DFT results

compound  space group  system  theory  remark  result  measured
Ir$_2$NiCuAl$_4$  Cmmm  -  hybrid DFT (HSE06)  -  mean atomic volume 13 A^3/atom  -
Al$_2$GeS  I-42d  -1.5% biaxial strain in the (110) plane  SevenNet-l3i5 (machine-learned potential)  -  mean atomic volume 23 A^3/atom  -
η-AuSn$_4$  Ccce  +0.8% biaxial strain in the (010) plane  DFT (PBEsol)  -  mean atomic volume 25 A^3/atom  unstrained AuSn4 (Aea2): volume 24.84 Å³/atom (diffraction)
Ba$_2$LaTaS$_6$  R-3  -  MACE-MPA-0+D3(BJ) (machine-learned potential)  -  enthalpy of formation -1.8 eV per atom  -
CuCd$_2$GaSe$_4$  I-42m  -  PET-OMAD-S (machine-learned potential)  -  enthalpy of formation -0.5 eV per atom  -
MgPt$_5$  Cmmm  -  DFT (r2SCAN)  -  N(E) within ~0.2 eV of E$_F$ 0.747 states/eV per atom  -
TiAgF$_6$  P-1  +1.5% biaxial strain in the (001) plane  DFT-LDA  -  magnetization M 0.1 Bohr magnetons per atom  -
ordered Ga$_{0.75}$Al$_{0.25}$As$_{0.25}$Sb$_{0.25}$P$_{0.5}$  Pmm2  -  DFT (r2SCAN)  doubtful  average electron effective mass 0.18 m₀  -